First-principles data

Crystal & Symmetry & Method & Lattice constant a [Å] & Lattice constant c [Å] & Density [g/cm³] & Mean distance to the nearest neighbour [Å] & Mean distance from La to its 12 nearest neighbours [Å] & experiment \\
\hline
Cu1 La1 Sn1 & P6$_{3}$/mmc & PBEsol & 4.533 & 8.118 & 7.383 & 2.849 & 3.312 & a = 4.583, c = 8.173 Å (powder and single-crystal XRD) \\